Formula	Space group	Case	Theory	Remark	Result	measured
2H-MoSe2	P63/mmc	Sb substituting for Mo, under +3% of biaxial strain in the (0001) plane, 1 in 8	PBE+D3(BJ)	-	cell parameter a 3.377 Å; lattice constant c 12.54 Å; average distance from the dopant site to its 6 nearest neighbors 2.679 Å; ΔV/V (per-atom volumes) -0.302 %	-
ordered Ge0.375Si0.625	R3m	-	DFT-PBEsol	-	cell parameter a 3.910 Å; lattice constant c 38.25 Å	-
In6AlAs7	P1	Cd_{In} (site 2 of 6), 1-in-12 replacement	DFT-r2SCAN	-	cell parameter a 4.252 Å; unit-cell parameter b 9.594 Å; lattice constant c 10.47 Å; average distance from the dopant site to its 4 nearest neighbors 2.632 Å; ΔV/V (per-atom volumes) -0.134 %	-
Hg2PBr	R3m	-	DFT-PBE	-	cell parameter a 4.391 Å; lattice constant c 22.80 Å; density ρ 6.702 g/cm^3; ⟨d_NN⟩ 2.601 Å; smallest interatomic separation 2.455 Å	-
Sn4As3	R-3m	P substituting for As (site 2 of 2), 8.33% P	DFT-PBEsol	-	cell parameter a 4.074 Å; lattice constant c 35.77 Å; average distance from the dopant site to its 6 nearest neighbors 2.787 Å; ΔV/V (per-atom volumes) -0.661 %	-
LiO4Br	-	isolated sheet	DFT-PBEsol	-	cell parameter a 4.408 Å; height difference Δz between the highest and lowest atoms 1.902 Å	-
InSbTe3	R3m	Br substituting for Te (next to 3 Sb), 4.76% Br	PBE+D3(BJ)	-	cell parameter a 4.284 Å; lattice constant c 29.23 Å; average distance from the dopant site to its 3 nearest neighbors 3.062 Å; ΔV/V (per-atom volumes) 0.657 %	-
Hf2ZrS6	P-3m1	Cl_{S} (site 1 of 3), 1-in-24 replacement	r2SCAN+D3(BJ)	-	cell parameter a 3.634 Å; lattice constant c 17.66 Å; average distance from the dopant site to its 3 nearest neighbors 2.674 Å; ΔV/V (per-atom volumes) -0.190 %	-
RbKCl2	R-3m	-	DFT-PBEsol	-	cell parameter a 4.509 Å; lattice constant c 22.15 Å; density ρ 2.497 g/cm^3; ⟨d_NN⟩ 3.166 Å; smallest interatomic separation 3.140 Å	K0.5Rb0.5Cl (alloy, rock salt, Fm-3m): density = 2.434 g/cm³ (300 K, X-ray density)
MgHfSi2O7	C2	Al substituting for Mg, 1 in 4	DFT-PBE	-	cell parameter a 6.548 Å; unit-cell parameter b 8.538 Å; lattice constant c 4.690 Å; average distance from the dopant site to its 6 nearest neighbors 1.987 Å; ΔV/V (per-atom volumes) -1.589 %	-
lanthanum orthotantalate	Cmc21	-	DFT-PBEsol	-	cell parameter a 3.945 Å; unit-cell parameter b 14.68 Å; lattice constant c 5.600 Å	a = 3.946, b = 14.706, c = 5.664 Å (diffraction, on the paper's own axes)
LaIn3	Pm-3m	Sb_{In}, dopant: Sb, 8.33%	DFT-PBE	-	cell parameter a 4.800 Å; average distance from the dopant site to its 12 nearest neighbors 3.405 Å; ΔV/V (per-atom volumes) 0.285 %	-
Lu2AgCuS4	Pm	-	DFT-PBEsol	-	cell parameter a 6.175 Å; unit-cell parameter b 3.864 Å; lattice constant c 6.715 Å; density ρ 6.732 g/cm^3; ⟨d_NN⟩ 2.406 Å; mean separation ⟨d⟩ between copper and its 4 closest neighbors 2.318 Å	-
TiMoTe4	C2/m	-	rev-vdW-DF2	-	cell parameter a 28.07 Å; unit-cell parameter b 3.594 Å; lattice constant c 6.332 Å; density ρ 6.978 g/cm^3; ⟨d_NN⟩ 2.745 Å; β angle of the conventional unit cell 102.8 deg	-
ordered W0.25Mo0.75S2	Pmm2	Se_{S} (site 3 of 4), 1-in-16 replacement	PBE+D3(BJ)	-	cell parameter a 3.159 Å; unit-cell parameter b 12.16 Å; lattice constant c 5.470 Å; average distance from the dopant site to its 3 nearest neighbors 2.526 Å; ΔV/V (per-atom volumes) 0.937 %	-
CaPbF4	P21/m	O_{F} (site 1 of 4), dopant: O, 12.5%	DFT-PBEsol	doubtful	cell parameter a 6.112 Å; unit-cell parameter b 3.656 Å	-